{"compound": "Ta3Ni", "space_group": "Pm-3n", "method": "EAM (force field)", "volume [Å³ per atom]": 17}
{"compound": "Sr3Ir2CrO9", "space_group": "Cmcm", "method": "PBE+U", "lattice constant a [Å]": 5.627, "lattice constant b [Å]": 9.731, "lattice constant c [Å]": 14.09}
{"compound": "MoCo3", "space_group": "P-6m2", "observed": "MoCo3 (P63/mmc): volume 11.69 Å³/atom (diffraction)", "method": "DFT-PBEsol", "volume [Å³ per atom]": 12}
{"compound": "CH6N4O4", "space_group": "P2_1/c", "system": "P = 2 GPa", "method": "r²SCAN+D4", "remark": "doubtful", "hole mass (harmonic mean over directions) [m_e]": 2.175}
{"compound": "Mg2Al", "space_group": "Cmcm", "method": "DFT-PBEsol", "volume [Å³ per atom]": 20}
{"compound": "Zr2Au4Ag3", "space_group": "C2/m", "method": "DFT-r2SCAN", "density [g/cm³]": 13.10, "mean distance to the nearest neighbour [Å]": 2.857, "lattice constant a [Å]": 8.931, "lattice constant b [Å]": 4.249, "lattice constant c [Å]": 8.859, "β of the conventional cell [°]": 102.7}
{"compound": "wurtzite-stannite Cu2HgGeS4", "space_group": "Pmn21", "system": "at 8 GPa", "observed": "Cu2HgGeS4 (I-42m) at ambient pressure: volume 19.84 Å³/atom (diffraction)", "method": "DFT-PBEsol", "volume [Å³ per atom]": 18}
{"compound": "Ti2Cu3", "space_group": "P4/nmm", "system": "sheared by +1.12% between the [100] and [001] axes", "method": "EAM (force field)", "remark": "doubtful: it relaxed to a cell whose proportions differ from the given one's by over 8%", "energy relative to the unstrained cell [meV/atom]": 0.395, "shear stress [GPa]": 0.856}
{"compound": "r-boron nitride", "system": "P = 3 GPa", "observed": "BN (3-layer polytype, R3m) at ambient pressure: optical gap 5.95 eV (8 K, micro-photoluminescence)", "method": "DFT-HSE06", "computed band gap [eV]": 5.3}
{"compound": "Sr6Pt2Au", "space_group": "P-31m", "system": "+1.2% isotropic strain within the (0001) plane", "method": "MS-PBEl", "energy relative to the unstrained cell [meV/atom]": 1.434, "mean in-plane stress, positive in tension [GPa]": 0.502}
{"compound": "CoPd5", "space_group": "P-6m2", "system": "+1.6% isotropic strain within the (0001) plane", "method": "vdW-DF", "density of states within about 0.2 eV of the Fermi level [states/eV per atom]": 1.466, "spin polarisation near the Fermi level [%]": -37.65, "largest spin moment on one atom [μB]": 1.996}
{"compound": "ScZrP2", "space_group": "Fd-3m", "method": "DFT-r2SCAN", "energy of formation [eV per atom]": -1.6}
{"compound": "C10H4Br2N4S4", "space_group": "P2_1/c", "observed": "a = 11.234, b = 6.05, c = 11.38 Å (single crystal, 296 K, single-crystal X-ray diffraction, on the paper's own axes)", "method": "r²SCAN+D3(BJ)", "lattice constant a [Å]": 11.35, "lattice constant b [Å]": 6.040, "lattice constant c [Å]": 11.04, "density [g/cm³]": 2.162, "mean distance to the nearest neighbour [Å]": 1.349, "β of the conventional cell [°]": 108.1}
{"compound": "In3Au2Co2Sb3", "space_group": "P3m1", "method": "DFT-PBEsol", "energy of formation [eV per atom]": -0.1}
{"compound": "Au2Bi3", "space_group": "P63/mmc", "method": "PET-OMat-S (machine-learned potential)", "bulk modulus [GPa]": 72}
{"compound": "ZnBi2O6", "space_group": "Pnnm", "method": "SCAN", "remark": "doubtful: it includes the strain energy of another functional's geometry", "energy of formation [eV per atom]": -0.9}
{"compound": "Pb2SiC", "space_group": "R3m", "method": "DFT-r2SCAN", "volume [Å³ per atom]": 22}
{"compound": "K2HgTiSe4", "space_group": "I-42m", "method": "DFT-HSE06", "elastic constant C33 [GPa]": 65.14, "elastic constant C44 [GPa]": 10.67, "Poisson's ratio (Hill average)": 0.269, "longitudinal speed of sound in a polycrystal [km/s]": 2.894, "transverse speed of sound in a polycrystal [km/s]": 1.626, "elastic Debye temperature [K]": 177.3}
{"compound": "CoNiIn6", "space_group": "P4/mmm", "method": "DFT-r2SCAN", "computed band gap [eV]": 0.0}
{"compound": "WFe3Si2", "space_group": "P4/mmm", "system": "P = 12 GPa", "method": "PET-OMAD-S (machine-learned potential)", "volume [Å³ per atom]": 11}
{"compound": "HfCuGa2", "space_group": "Cmcm", "method": "SevenNet-0 (machine-learned potential)", "remark": "without LO-TO splitting", "top optical phonon [cm⁻¹]": 261}
{"compound": "Cu3VSe2Te2", "space_group": "R3m", "method": "SCAN+rVV10", "computed band gap [eV]": 0.8}
{"compound": "SrCu2BiF8", "space_group": "P-1", "method": "SevenNet-l3i5 (machine-learned potential)", "lowest optical phonon at the zone centre (negative if imaginary) [cm⁻¹]": 48.72}
{"compound": "Cr3Co", "space_group": "Pm-3n", "method": "DFT (LDA)", "remark": "doubtful", "lowest optical phonon at the zone centre (negative if imaginary) [cm⁻¹]": 155.7}